Bi$_4$AsTe$_4$I [C2/m], +3% biaxial strain in (100), no Poisson relaxation / PBE+D3(BJ) / mean distance to the nearest neighbour 3.105 Å / shortest distance from I to its first shell of neighbours 3.315 Å / longest distance from I to its first shell of neighbours 3.376 Å
lonsdaleite Ge / rev-vdW-DF2 / lowest optical phonon at the zone centre (negative if imaginary) 47.03 cm⁻¹
Hf2S [P63/mmc], -0.8% biaxial strain in the (0001) plane / SCAN / computed band gap 0.00 eV
Si [Pm$\bar{3}$m] / PBEsol / volume 15.9 Å³/atom; vs experimental value: Si (Fd-3m): volume 20.02 Å³/atom (300 K, diffraction)
rutile TiO$_2$ [P4$_2$/mnm], [100] axis strained uniaxially by +1% / Buckingham (force field) / volume 10.1 Å³/atom; vs experimental value: unstrained TiO2 (P42/mnm): volume 10.40 Å³/atom (diffraction)
β-Mg$_3$As$_2$ [P$\bar{3}$m1], -1% (10$\bar{1}$0) biaxial strain / PET-MAD-S 1.6+D3(BJ) (machine-learned potential) / energy relative to the unstrained cell 1.421 meV/atom / mean in-plane stress, positive in tension -1.077 GPa
silver bromide AgBr [F$\bar{4}$3m], +0.5% (001) biaxial strain / GFN1-xTB (tight binding) / computed smallest direct gap 2.597 eV; vs experimental value: unstrained AgBr (phase not stated): smallest direct gap 4.44 eV (4.2 K, exciton peak plus binding energy, optical absorption)
Pt [Fm-3m] / vdW-DF2 / Poisson's ratio (Hill average) 0.415 / longitudinal speed of sound in a polycrystal 3.165 km/s / transverse speed of sound in a polycrystal 1.208 km/s / elastic Debye temperature 157.5 K; vs experimental value: Poisson's ratio 0.387 (annealed), longitudinal speed of sound 3.96 km/s (polycrystal, 293 K), transverse speed of sound 1.76 km/s (polycrystal), Debye temperature 240 K (low-temperature value)
HgMnSSe [Cm], +1.5% (001) biaxial strain / PBEsol (remark: doubtful: the gap is so narrow that the bands may be crossed or inverted) / computed band gap 0.07 eV
SnSi$_3$C$_4$ [P$\bar{4}$3m] / PBEsol / hole mass (harmonic mean over directions) 0.600 m_e / shear modulus (Hill average) 147.7 GPa / Young's modulus (Hill average) 354.3 GPa / elastic constant C11 331.6 GPa / elastic constant C12 128.7 GPa
TiTaWMo [Cmm2], -1.6% biaxial strain in the (010) plane / LDA / longest distance from Ta to its first shell of neighbours 2.780 Å / strain normal to the (010) plane 1.889 %
tin phosphide Sn$_4$P$_3$ [R$\bar{3}$m] / rev-vdW-DF2 / lattice constant a 3.995 Å / lattice constant c 35.75 Å / density 5.724 g/cm³ / mean distance to the nearest neighbour 2.728 Å; vs experimental value: a = 3.968, c = 35.33 Å (hR7), density 5.87 g/cm³ (As3Sn4 type, X-ray diffraction)
ScB$_5$N$_6$ [R32], under 1 GPa pressure / PBE+D3(BJ) / lattice constant a 4.620 Å / lattice constant c 18.07 Å / density 2.729 g/cm³ / mean distance to the nearest neighbour 1.506 Å / shortest distance from N to its first shell of neighbours 1.382 Å / longest distance from N to its first shell of neighbours 1.542 Å
PtFeNi$_6$ intermetallic [Fm$\bar{3}$m], +1.5% (001) biaxial strain / LDA (VWN) / density of states within about 0.2 eV of the Fermi level 1.183 states/eV per atom / spin polarisation near the Fermi level -66.77 % / largest spin moment on one atom 2.944 μB
tantalum niobium silicide Ta$_2$NbSi$_6$ [C222], -1.5% (001) biaxial strain / PBEsol / density of states within about 0.2 eV of the Fermi level 0.393 states/eV per atom / energy relative to the unstrained cell 9.624 meV/atom / mean in-plane stress, positive in tension -7.043 GPa
rhombohedral Sb2Se3 [R-3m] / PBE+D3(BJ) / density 6.074 g/cm³ / mean distance to the nearest neighbour 2.836 Å / lattice constant a 4.026 Å / lattice constant c 28.08 Å / mean distance from the Se site to its first shell of neighbours 2.889 Å; vs experimental value: Sb2Se3 (R-3m): a = 4.02 Å (film, 15 nm, RHEED); Sb2Se3 (orthorhombic, Pnma): density 5.81 g/cm³
Pb3Si5 [Amm2] / PW91 (remark: doubtful: it includes the strain energy of another functional's geometry) / formation energy 0.38 eV/atom
Na$_3$AsS$_4$ [I$\bar{4}$3m] / revTPSS / computed band gap 1.71 eV
FeCoNi$_2$ intermetallic [Fm$\bar{3}$m] / MACE-MPA-0 (machine-learned potential) / volume 11.4 Å³/atom
FeCoPdCu intermetallic [Pmmm], +3% (001) biaxial strain / PBEsol / longest distance from Pd to its first shell of neighbours 2.629 Å / strain normal to the (001) plane -3.254 %
yttrium scandium aluminum oxide YScAl$_2$O$_6$ [P2$_1$/c] / LAK / mean electron effective mass 0.62 m_e
MgCdNF [P3m1], at 1.5 GPa / PBEsol / volume 15.0 Å³/atom
rhombohedral perovskite lanthanum orthochromite / PBE / computed smallest direct gap 1.714 eV; vs experimental value: LaCrO3 (orthorhombic, Pnma): optical gap 3.4 eV (optical measurement)
cadmium zinc telluride Cd$_2$ZnTe$_3$ [Cm], ordered, space group Cm / PBE+D3 / hole mass (harmonic mean over directions) 0.177 m_e